ErKBr4 [P2/c]
functional: DFT-r2SCAN
formation energy: -2.1 eV/atom

US2O9 [P-1]
functional: r2SCAN+rVV10
formation energy: -2.0 eV/atom

ordered PtCd0.5Zn0.5 [P4/mmm]
functional: DFT-PBE
volume: 16 Å³/atom
experiment: volume = 15.22 Å³/atom (diffraction)

4H-SiC crystal grown at 2100 °C (anion share 1) with Al incorporated at 10^20.1 cm⁻³
functional: VASP (PBEsol)
log10 of the holes per cm³: 19.57
log10 of the compensating charge per cm³: 15.9
supersaturation: -0.520 eV

Ti4B4H [Pmm2]
functional: DFT-r2SCAN
density: 4.54 g/cm³
cohesive energy: 5.91 eV/atom
states at Fermi level: 0.377 per eV per atom

crystal of SnSe grown at anion share 1 and a temperature of 400 °C, with sodium doping of 10^18.2 per cm³
functional: HSE (33% exact exchange) defect energies in mass action
log10 of the holes per cm³: 18.62
log10 of the compensating charge per cm³: 12.95
log10 of the solubility per cm³: 19.25
supersaturation: -0.217 eV

VTa(111) surface [Cmmm]
functional: r2SCAN+rVV10
work function: 4.8 eV

BeSr3O3Te [P6_3/mmc]
functional: DFT-HSE06
calculated band gap: 3.7 eV